- C5PbSi4 in R3m: DFT-PBEsol bulk modulus K 186 GPa
- As2LaNi2Zn in P-3m1: MS0 near-Fermi-level density of states (DOS, window half-width ≈ 0.2 eV) 0.545 states/eV per atom
- Pb3SSe2SnTe in Pmm2, +2% uniaxial strain parallel to [100]: DFT-r2SCAN V/N 30.2 A^3/atom
- MnCo2Sn in Fm-3m, -3% uniaxial strain along [110]: DFT-PBEsol near-Fermi-level density of states (DOS, window half-width ≈ 0.2 eV) 0.327 states/eV per atom, mean magnitude of the group velocity on the Fermi surface 5.310 10⁵ m/s, DOS spin polarization near E_F 82.86 %, maximum site-projected spin moment 3.121 μB, energy relative to the unstrained structure 8.569 meV/atom, axial stress under uniaxial loading (tensile positive) -7.110 GPa; vs experimental value: unstrained MnCo2Sn (L2_1, Fm-3m): ordered moment = 3.6 μB (for Mn)
- Hg3Mg2Se3Te2 in R3m: N12 (remark: without LO-TO splitting) maximum zone-center phonon frequency (no LO-TO splitting) 311 cm⁻¹
- K2O3Te in P321: HSE06+BSE exciton binding energy (lowest direct state) 1.770 eV, photon energy of the first optically allowed exciton resonance 3.382 eV, refractive index at 589 nm including excitonic effects 1.845
- Co2Fe3 in C2/m, biaxially strained by -2.4% in the (001) plane: PET-OMat-S (machine-learned potential) minimum optical phonon frequency ω_min at the Γ point (imaginary modes negative) 154.5 cm⁻¹
- LaO2ScTe in I4mm: DFT-HSE06 calculated E_gap 1.62 eV
- Ag5Ba in F-43m: PET-OMat-S (machine-learned potential) isotropic shear modulus μ (Hill approximation) 6.78 GPa, Young's modulus (Voigt–Reuss–Hill average) 19.51 GPa, stiffness matrix element C11 61.23 GPa, stiffness matrix element C12 48.38 GPa, stiffness matrix element C44 7.03 GPa, polycrystalline Poisson's ratio ν (Hill average) 0.438
- RuTa2W in Fm-3m: DFT-PBEsol bulk modulus K 274 GPa
- monoclinic Ga2S3 in Cc: r2SCAN+D3(BJ)-ATM (remark: doubtful: it includes the strain energy of another functional's geometry) enthalpy of formation -0.88 eV per atom; vs experimental value: formation enthalpy = -516 kJ/mol (298 K, thermochemical tables)
- Al3NiTa2 in R-3m: PET-OMat-S (machine-learned potential) bulk modulus K 167 GPa